formula, space group, case, experiment, functional, result
Li2CuBeP2, P-4m2, -, -, r²SCAN, cell volume per atom 13.4 A^3/atom
rhombohedral Al2TiMgLi4, "R-3m, #166", -, -, r²SCAN, site magnetic moment (max.) 1.20 μ_B; saturation magnetic polarisation Js 0.00 T; magnitude of the spin polarization at the Fermi level 0.0 %; E(lowest non-FM order) − E(FM) -14 meV per magnetic atom
tetragonal SnInNa2, "P4/mmm, #123", -, -, r2SCAN+rVV10, hyperbolic bandwidth 0.95 eV; C* value in CIELAB colour space 4; CIELAB L* 86; redness (a*) -1; CIE b* -4; minimum ħω_p over polarizations 4.87 eV
orthorhombic AlCuNa2As2, "Pmc21, #26", -, -, HSE, theoretical band gap 0.93 eV
Y2BiThO4, P4/mmm, -, -, r2SCAN+rVV10, magnetization M 0.00 μB/atom
hexagonal Al2Th, "P6/mmm, #191", -, -, GGA-PBEsol, theoretical band gap 0.00 eV
tetragonal KNaN6, "I422, #97", -, -, r²SCAN, E_f -0.13 eV atom⁻¹
orthorhombic Pd2Li2O3, "Imm2, #44", temperature: 300, -, "Boltzmann equation in PET-MAD, on a structure that the potential relaxed and DFT didn't", "relative coherence contribution to the lattice thermal conductivity at 300 K (BTE, machine-learned potential) 2 %; relative contribution of four-phonon processes to the scattering of heat-carrying modes at 300 K, from the Boltzmann transport equation with a machine-learned potential 9 %; κ-weighted median phonon MFP (MLIP, BTE, 300 K) 29.8 nm"
CsCl-type TlBr, Pm-3m, -, "density = 7.45 g/cm³ (298 K), cohesive energy = 2.4 eV per atom", r²SCAN, volumetric mass density 7.39 g/cm³; cohesive energy per atom 2.68 eV atom⁻¹
orthorhombic In2CdNa, "Cmcm, #63", -, -, r2SCAN+rVV10, magnetization M 0.00 μB/atom
tetragonal Be2Ir, "I4/mmm, #139", -, -, linear response in PBEsol, electron-phonon coupling constant λ 0.37
Ba2ZrSnO6, Fm-3m, -, "BaZr0.5Sn0.5O3 (alloy, Pm-3m): band gap = 4.2 eV (UV-vis diffuse reflectance at room temperature)", HSE, theoretical band gap 5.85 eV
rhombohedral Hg3SbO2F6, "R-3m, #166", -, -, "r2SCAN+rVV10, from the optical spectrum", conduction-electron plasma energy 2.95 eV
tetragonal Ta3Sn2InO10, "P4/mmm, #123", -, -, DD-r2SCANH with spin-orbit coupling, theoretical band gap 2.89 eV
rhombohedral He2MgNiF6, "R-3, #148", -, -, r2SCAN+U, K0 66 GPa
Li4BN2(N3), C2/m, -, -, r²SCAN, optical dielectric constant 2.99; frequency of the lowest-lying optic mode at the zone centre -56 cm⁻¹; max. Gamma-point phonon frequency (incl. LO/TO splitting) 2210 cm⁻¹
tetragonal Cd5Mg2CaLi2, "P4/mmm, #123", -, -, GGA-PBEsol, magnetization M 0.00 μB/atom
triclinic AuCs2Cl4, "P-1, #2", -, -, r²SCAN, "spin polarization of the current (negative for minority spin) 0.0 %; ωp,min over all directions 0.04 eV; largest r2SCAN plasma frequency ωp over all directions 4.13 eV; resistivity–mean free path product 89.7 10⁻¹⁶ Ω m²; best-axis ρλ product 30.0 10⁻¹⁶ Ω m²; RMS Fermi velocity vF,rms 10.43 10⁵ m/s"
monoclinic CaSrN, "C2/m, #12", -, -, optB86b-vdW, magnetization M 0.00 μB/atom
tetragonal Al6TaTi, "P4/mmm, #123", -, -, r²SCAN, volumetric mass density 5.18 g/cm³; energy relative to the most stable decomposition products 2 meV/atom; cohesive energy per atom 4.68 eV atom⁻¹; density of states at the Fermi level 0.25 per eV per atom
tetragonal Bi2TaO8As, "I-4, #82", -, -, r²SCAN, volumetric mass density 8.49 g/cm³; energy relative to the most stable decomposition products 29 meV/atom; cohesive energy per atom 5.08 eV atom⁻¹
InNbF6, R-3, -, -, r2SCAN+rVV10, volumetric mass density 3.81 g/cm³; energy relative to the most stable decomposition products 32 meV/atom; cohesive energy per atom 4.85 eV atom⁻¹
hexagonal yttrium metaborate (YB3O6), "P63/m, #176", -, -, r²SCAN, static dielectric constant κ 4.8
Nb2VSiC, Cmcm, -, -, r²SCAN, solar absorptance αs (flat surface) 43 %; Q_LSP (−ε′/ε″) at 450 nm 0.00; reflectivity at 450 nm 45 %; reflectance contrast between polarisations at 450 nm 4 points